Calculated properties

When unstrained TiZrBa2O6 (alloy, Pm-3m) is measured, the band gap is 3.3 eV (diffuse reflectance). With optB88-vdW, we obtain for cubic TiZrBa2O6 [Fm-3m] (uniaxial strain ∥ [111]: +0.75%) a calculated band gap of 2.22 eV.
Calculations on rhombohedral Cu3Pd4 [R3] with SevenNet-0 (machine-learned potential) yield a shear modulus (Hill average) of 31.43 GPa, a Young's modulus (Hill average) of 88.40 GPa, an elastic constant C11 of 217.1 GPa, an elastic constant C12 of 131.8 GPa, an elastic constant C13 of 122.4 GPa and an elastic constant C33 of 227.9 GPa.
Calculations on tetragonal Pd2Ti [I4/mmm] (+3% strain along the [100] axis, no transverse cell relaxation) with PET-OMAD-S (machine-learned potential) yield an energy relative to the unstrained cell of 7.069 meV/atom and a uniaxial stress, positive in tension of 4.999 GPa.
With SOGGA, we obtain for tetragonal PbSnS4 [I422] a density of states within about 0.4 eV of the Fermi level of 0.063 states/eV per atom.